DFT results

When lanthanum diarsenide (space group P21/c, #14) is calculated with DFT-HSE06, the calculated band gap is 0.42 eV.
When Eu2I3Br (space group Pmc21) is calculated with r²SCAN+rVV10, the bulk modulus is 27 GPa.
When Tl3InTe4 (space group I-42m, #121) is calculated with DFT-HSE06, the calculated band gap is 0.57 eV.
When Na2AcCmPo4 (space group R-3m, #166) is calculated with DFT-r2SCAN, the largest atomic moment is 6.89 μB, the magnetisation is 0.00 T and the lead of parallel spins over the best other order is -4 meV per magnetic atom.
When β-BFO (space group Pnma, #62) is calculated with DFT-HSE06, the volume is 11.9 Å³/atom. In experiments on BiFeO3 (R3c), the volume is 12.36 Å³/atom (296 K, diffraction).
When HgIn2SeS3 (space group R-3m, #166) is calculated with r²SCAN+rVV10, the volume is 23.9 Å³/atom.
When SrEu2Cl6 (space group Immm) is calculated with DFT-r2SCAN (remark: the magnetic order is undecided), the largest atomic moment is 6.91 μB, the magnetisation is 0.64 T and the lead of parallel spins over the best other order is 0.0 meV per magnetic atom.
We ran DFT-r2SCAN on Lu2O2Te (space group P-3m1) and found that its formation energy is -3.08 eV/atom.